[rVV10] C3H6N8 (space group P-1, #2), at 1 gigapascals: V/N = 8.1 Å^3/atom [experimental value: C3H6N8 (P-1) at ambient pressure: volume 8.57 Å³/atom (150 K, diffraction)]
[PBEsol] MgCd2Hg2S5 (space group R3m, #160), at 2 gigapascals: V/N = 23.9 Å^3/atom
[MACE-MPA-0+D3(BJ) (machine-learned potential)] SiBr4 (space group C2/c, #15), at 8 gigapascals: V/N = 26.2 Å^3/atom [experimental value: SiBr4 (P21/c) at ambient pressure: volume 33.91 Å³/atom (147 K, diffraction)]
[OFR2] MnFe11Ir4 (space group Pm-3m, #221): V/N = 12.4 Å^3/atom
[HSE06] Ti3TaIn2C2 (space group P3m1, #156): V/N = 14.9 Å^3/atom
[N12] rock-salt BaO: V/N = 20.8 Å^3/atom
[r2SCAN] rutile GeO2 (space group P42/mnm), +0.5% uniaxial strain along [100]: V/N = 9.4 Å^3/atom [experimental value: unstrained GeO2 (P42/mnm): volume 9.22 Å³/atom (diffraction)]
[PBEsol] BaCd2P2 (space group P-3m1, #164), biaxially strained by -3% in the (11-20) plane: V/N = 23.7 Å^3/atom
[PET-OMAD-S+D3(BJ) (machine-learned potential)] Sc2YAlN4 (space group Cm, #8): V/N = 11.0 Å^3/atom
[SevenNet-0 (machine-learned potential)] brownmillerite Sr2Fe2O5 (space group Pbcm, #57), [010] axis strained uniaxially by -0.8%: V/N = 14.1 Å^3/atom [experimental value: unstrained Sr2Fe2O5 (Ima2): volume 13.57 Å³/atom (diffraction)]
[HSE06] In7AsSb6 (space group I-4m2, #119): V/N = 34.1 Å^3/atom
[LDA] HfIr (space group P4/mmm, #123): V/N = 16.5 Å^3/atom
[PBEsol] tetragonal LaVO4 (space group I41/amd, #141), biaxially strained by +0.75% in the (001) plane: V/N = 15.1 Å^3/atom [experimental value: unstrained LaVO4 (P21/c): volume 13.90 Å³/atom (293 K, diffraction)]
[PET-MAD-S 1.6 (machine-learned potential)] Cs3In3Sb2 (space group R-3m, #166): V/N = 39.0 Å^3/atom
[mBEEF] SnS (space group Pm-3m, #221): V/N = 21.9 Å^3/atom [experimental value: SnS (Pnma): volume 24.31 Å³/atom (diffraction)]
[SevenNet-l3i5 (machine-learned potential)] Ta2FeCo2 (space group Immm): V/N = 13.8 Å^3/atom
[PBEsol] Li2CrBr4 (space group C2/m), +1.6% biaxial strain in the (010) plane: V/N = 23.2 Å^3/atom
[PBEsol] Cd5OTe4 (space group I-4m2, #119), [001] axis strained uniaxially by -3.6%: V/N = 29.0 Å^3/atom
[PET-OMAD-S (machine-learned potential)] Ti2NbCo4Ge4 (space group Immm), +1.5% biaxial strain in the (010) plane: V/N = 13.6 Å^3/atom
[MS0] YFeGe (space group P4/nmm): V/N = 18.2 Å^3/atom
[PET-OMat-S (machine-learned potential)] NaBrI6 (space group R-3m, #166): V/N = 49.0 Å^3/atom
[PET-OMat-S+D3(BJ) (machine-learned potential)] Mg4Sn3S7 (space group Imm2, #44), at 2 gigapascals: V/N = 19.7 Å^3/atom
[HSE06] Zr3Co4Ge2Si2 (space group Immm, #71): V/N = 14.2 Å^3/atom
[PBEsol+SOC] tetragonal YC2 (space group I4/mmm, #139), [110] axis strained uniaxially by -2%: V/N = 13.3 Å^3/atom [experimental value: unstrained YC2 (I4/mmm): volume 13.95 Å³/atom (diffraction)]
[SevenNet-l3i5 (machine-learned potential)] Mg8SnSi3O16 (space group Pm, #6): V/N = 11.1 Å^3/atom
[PBEsol] Hf2GeSiO8 (space group P2/m, #10): V/N = 10.5 Å^3/atom
[PBEsol] Fe4GaAl5 (space group P4/mmm, #123), in the ferromagnetic phase: V/N = 12.2 Å^3/atom
[SevenNet-l3i5 (machine-learned potential)] HfZr3N4 (space group C2/m), +0.75% uniaxial strain along [100]: V/N = 12.2 Å^3/atom
[r2SCAN] BeCd5S4Te2 (space group P3m1, #156): V/N = 26.5 Å^3/atom
[SevenNet-0 (machine-learned potential)] Ba2MgS2Br2 (space group I4/mmm, #139): V/N = 30.6 Å^3/atom
[r2SCAN+D3(BJ)] C2H4P4 (space group Cc, #9): V/N = 16.2 Å^3/atom
[PBEsol] InGa5AsP5 (space group P3m1, #156): V/N = 21.3 Å^3/atom